AuVF6 (space group R-3), +3% uniaxial strain along [0001]
functional: r²SCAN
V/N: 13.8 Å3/atom

Pt₃AuSn₈ (space group #148)
functional: PET-MAD-S 1.6 (machine-learned potential)
V/N: 23.7 Å3/atom

rhombohedral CrCl₃
functional: LDA
V/N: 20.0 Å3/atom
lab value: CrCl3 (P3212): volume 22.60 Å³/atom (diffraction)

Ba₃SrNb₂O₉ (space group #164)
functional: r2SCAN+rVV10
V/N: 15.7 Å3/atom
lab value: Ba3SrNb2O9 (P63/mmc): volume 16.33 Å³/atom (diffraction)

TiZnAl (space group #194), -1% uniaxial strain along [1-100]
functional: HSE06
V/N: 15.3 Å3/atom

In₂Al₅As₄Sb₃ (space group #160), -0.75% uniaxial strain along [0001]
functional: PET-OMat-S (machine-learned potential)
V/N: 27.8 Å3/atom

Al₃Co₄Ag (space group #156)
functional: PET-OMat-S (machine-learned potential)
V/N: 13.2 Å3/atom

LaPdInGa2 (space group Imm2)
functional: r²SCAN
V/N: 21.6 Å3/atom

SrLa₂HfO₆ (space group #148)
functional: PBEsol
V/N: 15.6 Å3/atom

vacancy-ordered double perovskite Rb₂SeBr₆ (space group #225)
functional: PBEsol
V/N: 31.9 Å3/atom

C₂H₆Cl₂SSe (space group #4)
functional: r2SCAN+D3(BJ)
V/N: 14.0 Å3/atom
lab value: volume 13.97 Å³/atom (100 K, diffraction)

Sr₂CuO₂I (space group #166), -2.4% biaxial strain in the (0001) plane
functional: PBEsol
V/N: 22.5 Å3/atom